DFT results

PET-MAD-S 1.6 (machine-learned potential) predicts that Pt3Au in Pm-3m has a volume per atom of 15.8 Å3/atom.
LDA predicts that LaNi2Si in R-3m, No. 166 has a volume per atom of 16.6 Å3/atom. In the lab, it shows a volume of 17.63 Å³/atom (293 K, diffraction).
LAK predicts that YAlO3 in R-3c has a volume per atom of 10.3 Å3/atom. Experiment gives YAlO3 (P63/mmc) a volume of 12.34 Å³/atom (diffraction).
rigid-ion Morse (force field) predicts that Sr2ZrTiO6 in I4/m has a volume per atom of 13.1 Å3/atom.